With DFT (LDA), we obtain for MgCd2SeTe2 (space group No. 156) a Debye characteristic temperature from elastic data of 180.2 K.

With PET-MAD-S 1.6 (machine-learned potential), we obtain for AgHg2BSe4 (space group No. 31) a maximum phonon frequency at Γ (simulation cell) of 534.5 cm⁻¹.

Calculations on WAlO4 (space group Cmmm) (-4.5% uniaxial strain along [001]) with DFT-r2SCAN yield a wavenumber of the lowest-lying optical phonon at the Brillouin zone centre (negative if imaginary) of 148.8 cm⁻¹.

With MACE-MPA-0 (machine-learned potential), we obtain for LaAgSSe (space group No. 166) a volume per atom of 25.6 A^3/atom.

Calculations on LaAuGa2 (space group No. 166) (-3% biaxial strain in the (0001) plane) with DFT-PBEsol yield a volume per atom of 20.9 A^3/atom.

Calculations on Mg4S3Te (space group R3m) with Hartree-Fock yield a calculated energy gap of 7.67 eV.

With DFT-HSE06, we obtain for LaN2 (space group No. 139) a volume per atom of 14.3 A^3/atom.

Calculations on Bi2In2S5O (space group No. 1) with DFT-PBEsol yield a wavenumber of the lowest-lying optical phonon at the Brillouin zone centre (negative if imaginary) of 43.99 cm⁻¹, an orientationally averaged electronic relative permittivity ε_r,∞ of 10.56 and an isotropically averaged refractive index n(λ → ∞) of 3.250.

With DFT-PBEsol, we obtain for Pt4GaSi (space group P4/mmm) an elastic modulus C33 of 339.1 GPa, an elastic modulus C44 of 63.26 GPa, a direction-averaged Drude plasma frequency of 6.023 eV, an intraband plasma energy for polarisation parallel to the basal plane of 5.998 eV, a free-carrier plasma energy in the c direction of 6.074 eV and a ρ_0λ averaged over transport directions of 17.34 10⁻¹⁶ Ω m².

Calculations on InGaZnO4 (space group No. 160) (-4.5% uniaxial strain along [11-20]) with r2SCAN+D3(BJ) yield a static dielectric constant of 10.3.

Calculations on FeB (space group No. 63) (-1.2% biaxial strain in the (001) plane) with r2SCAN+rVV10 yield a N(E) within ~0.2 eV of E_F of 0.471 states/eV per atom, a mean carrier speed at the Fermi energy of 3.951 10⁵ m/s, a spin polarisation near the Fermi level of -48.12 %, a largest single-site spin moment (m_max) of 1.972 μB, an elastic strain energy of 3.671 meV atom⁻¹ and an average in-plane stress (σ_xx + σ_yy)/2 (tensile > 0) of -6.187 GPa. Measurements on unstrained FeB (Pnma) find an ordered moment of 1.1 μB (for Fe, 4 K, magnetisation).

With MACE-MPA-0+D3(BJ) (machine-learned potential), we obtain for ordered Cd0.2Zn0.8Se0.8Te0.2 (space group No. 44) (at 0.5 GPa) a wavenumber of the lowest-lying optical phonon at the Brillouin zone centre (negative if imaginary) of 22.98 cm⁻¹.

Calculations on AgCd2InS4 (space group I-42m) (at 3 GPa) with DFT (LDA) (remark: without LO-TO splitting) yield a highest phonon wavenumber at q = 0 (without LO–TO splitting) of 336 cm⁻¹.

With DFT-HSE06, we obtain for InSnSb (space group No. 156) a N(E) within ~0.4 eV of E_F of 0.320 states/eV per atom.

With DFT-PBEsol, we obtain for Ni5AuSn6 (space group No. 148) a N(E) within ~0.4 eV of E_F of 0.478 states/eV per atom, a maximum phonon frequency at Γ (simulation cell) of 258.2 cm⁻¹ and an energy of mixing ΔE_mix (reference states: AuSn and NiSn, both in space group P63/mmc) of 2.800 meV atom⁻¹.

With DFT-HSE06, we obtain for ordered In0.25Ga0.5Al0.25Sb (space group No. 111) (+2% biaxial strain in the (001) plane) a volume per atom of 31.1 A^3/atom.